{"formula": "PbGeSi4N8", "sg": "F-43m", "xc": "revPBE", "average electron effective mass [m_0]": 0.19}
{"formula": "cuprite dicopper oxide", "case": "applied [001]–[110] shear of +1.5%", "xc": "GGA-PBE", "average electron effective mass [m_0]": 0.92, "measured": "unstrained Cu2O (cuprite, Pn-3m): electron mass = 0.99 m_e"}
{"formula": "Ga2AlPAs2", "sg": "C2", "case": "+1.5% biaxial strain in the (001) plane", "xc": "WC", "calculated minimum direct band gap [eV]": 1.144}
{"formula": "MgHfTiO5", "sg": "Amm2", "xc": "PBE0+D3(BJ)", "calculated minimum direct band gap [eV]": 5.657}
{"formula": "trigonal ScCu2GaO4", "sg": "No. 149", "xc": "GGA-PBEsol", "average electron effective mass [m_0]": 0.60}
{"formula": "rhombohedral BiSbS3", "sg": "No. 160", "xc": "PBE+D3(BJ)", "remark": "without LO-TO splitting", "ω_max(Γ) [cm⁻¹]": 275}
{"formula": "cubic rubidium hexachloroplatinate(IV)", "sg": "No. 225", "case": "lattice parameters set to K2PtCl6 values", "xc": "r²SCAN", "calculated E_g [eV]": 2.05}
{"formula": "FeCrO3", "sg": "R32", "xc": "GGA-PBE", "E_form [eV/atom]": -1.61}
{"formula": "Bi2As2SeTe5", "case": "nanosheet", "xc": "GGA-PBEsol", "mean NN distance [Å]": 2.800, "z_max − z_min of the atomic positions [Å]": 7.250, "lattice parameter a [Å]": 4.123, "unit-cell edge length b [Å]": 7.208, "average distance from the As site to its 6 nearest neighbors [Å]": 2.898}
{"formula": "4H-carborundum", "case": "+1.6% biaxial strain parallel to (11-20), zero out-of-plane strain", "xc": "GGA-PBE", "average electron effective mass [m_0]": 0.35, "measured": "unstrained SiC (4H, P63mc): electron mass = 0.36 m_e (conductivity)"}
{"formula": "antifluorite dimagnesium stannide", "sg": "No. 225", "case": "pressure: 2 GPa", "xc": "LDA+SOC", "calculated E_g [eV]": 0.00, "measured": "Mg2Sn (antifluorite, Fm-3m) at ambient pressure: band gap = 0.21 eV (298 K)"}
{"formula": "cubic K2AgAsI6", "sg": "No. 225", "case": "pressure: 2 GPa", "xc": "PET-OMAD-S (machine-learned potential)", "V/N [Å³ per atom]": 35.3}
{"formula": "tetragonal GST-124", "sg": "No. 119", "case": "pressure: 1 GPa", "xc": "MACE-MPA-0 (machine-learned potential)", "V/N [Å³ per atom]": 31.3}
{"formula": "tetragonal LuSi2NbO8", "sg": "No. 119", "case": "+3% biaxial strain parallel to (001), zero out-of-plane strain", "xc": "GGA-PBE", "calculated E_g [eV]": 2.31}
{"formula": "tetragonal ordered GaAs0.5Sb0.5", "sg": "No. 115", "case": "pressure: 1 GPa", "xc": "GGA-PBEsol", "change in cell volume [%]": -1.659}
{"formula": "tetragonal NiMgZn2", "sg": "No. 123", "case": "lattice parameters set to NiHgZn2 values", "xc": "revTPSS", "remark": "doubtful", "average band velocity magnitude at E_F [10⁵ m/s]": 5.589}